Computed values

[r2SCAN] SbNbO₄ (Cmmm, No. 65): theoretical bandgap energy = 0.53 eV; vs measured: SbNbO4 (Pna21): band gap = 3.1 eV (powder, diffuse reflectance)
[HSE03] BiSbTe₃ (P2₁/m, No. 11), under biaxial strain of +1% in the (001) plane, other dimensions fixed: theoretical bandgap energy = 0.37 eV
[HSE06] CdHgTe2 (P-4m2), at 1 GPa: theoretical bandgap energy = 0.66 eV
[HSEsol] ordered PbS₀.₅Se₀.₅ (P4/mmm, No. 123), pressure: 3 GPa: theoretical bandgap energy = 0.48 eV; vs measured: PbS0.5Se0.5 (alloy, Fm-3m) at ambient pressure: band gap = 0.33 eV (300 K)
[PW91] FeCoNi2Si8 (P4mm): theoretical bandgap energy = 0.00 eV
[rSCAN] Pt₃Cd₃Pb₂ (Pmm2, No. 25): theoretical bandgap energy = 0.00 eV
[PBEsol] ordered PtPdGe₀.₅Si₁.₅ (Pm, No. 6), uniaxial [010] strain of -0.75%: theoretical bandgap energy = 0.00 eV
[PBE] Ge3SSe5 (P3m1), on the lattice of Sn3SSe5: theoretical bandgap energy = 0.00 eV
[PBE] CoHfO₃ (R3c, No. 161): theoretical bandgap energy = 0.41 eV
[HSE06@PBE] Zn₆S₄TeSe (R3, No. 146): theoretical bandgap energy = 2.51 eV
[PBEsol] ordered GeS₀.₂₅Se₀.₅Te₀.₂₅ (Pm, No. 6): theoretical bandgap energy = 0.68 eV
[HSE06@PBE] GeSiO4 (Cmmm), +1.6% uniaxial strain along [100]: theoretical bandgap energy = 4.95 eV
[HSE03] Ti2STe2Se, sheet, -0.5% biaxial strain in its plane: theoretical bandgap energy = 0.00 eV
[PBE] ZrPtS₄ (C2/m, No. 12): theoretical bandgap energy = 0.40 eV
[LAK] TiSn₃S₄Te₄ (C2/m, No. 12), +3.6% [100]/[010] shear strain: theoretical bandgap energy = 0.00 eV
[revPBE] HfGeN₂ (P4/mmm, No. 123): theoretical bandgap energy = 0.00 eV
[HSE03] Ta₂S₅ (Cmmm, No. 65): theoretical bandgap energy = 0.00 eV
[HSE06@PBE] InGa₅P₅As (P3m1, No. 156), uniaxial [0001] strain of +2%: theoretical bandgap energy = 1.30 eV
[BLYP] ordered WTaSi₁.₅Ge₀.₅ (Pmm2, No. 25) (remark: doubtful: it relaxed to a cell whose proportions differ from the given one's by over 8%): theoretical bandgap energy = 0.00 eV
[PBEsol] β-quartz SiO₂, (0001)-plane biaxial strain: -3%: theoretical bandgap energy = 5.52 eV; vs measured: unstrained SiO2 (quartz, P3121): band gap = 9.0 eV (approximate)
[r2SCAN] PtPdNi₂Ge₄ (Pm, No. 6), under uniaxial strain of -3% in the [001] direction, other dimensions fixed: theoretical bandgap energy = 0.00 eV
[GW (G₀W₀@LDA)] ordered Sc₀.₅Al₀.₅N (P3m1, No. 156), in the unit cell of GaAlN₂: theoretical bandgap energy = 4.37 eV
[PBEsol] In₂SiGeO₇ (Cm, No. 8), uniaxial [001] strain of -0.8%: theoretical bandgap energy = 2.47 eV
[PBE] Cd3ZnSe4 (P-43m), on the lattice of Cd3ZnS4: theoretical bandgap energy = 0.95 eV
[GW (G₀W₀@PBE)] ordered Sc₀.₂₅In₀.₂₅Al₀.₅N (P3m1, No. 156), pressure: 1.5 GPa: theoretical bandgap energy = 2.58 eV
[HSE06@PBE] 19H-SiC, under biaxial strain of +2.4% in the (0001) plane, other dimensions fixed: theoretical bandgap energy = 2.77 eV; vs measured: unstrained SiC (4H polytype, P63mc): band gap = 3.26 eV
[r2SCAN] SrAl₂TiO₆ (Imm2, No. 44): theoretical bandgap energy = 2.44 eV
[PBEsol] ordered Al₀.₈In₀.₂N (R3̄m, No. 166): theoretical bandgap energy = 2.85 eV; vs measured: Al0.8In0.2N (alloy, P63mc): band gap = 4.24 eV (film, along c, 300 K, spectroscopic ellipsometry)
[HSE06@PBE] ordered Sn₀.₂₅Ge₀.₂₅Si₀.₅O₂ (C2, No. 5), under biaxial strain of +3% in the (001) plane, other dimensions fixed: theoretical bandgap energy = 5.14 eV
[PBE] B₃N₂P (Cm, No. 8), uniaxial [010] strain of +2.4%: theoretical bandgap energy = 1.38 eV
[PBE] Li₃TaSe₂Te₂ (Cm, No. 8): theoretical bandgap energy = 2.03 eV
[HSE06@PBE] ordered Mg₀.₇₅Zn₀.₂₅O (Pmm2, No. 25), under biaxial strain of +1.5% in the (010) plane, other dimensions fixed: theoretical bandgap energy = 3.52 eV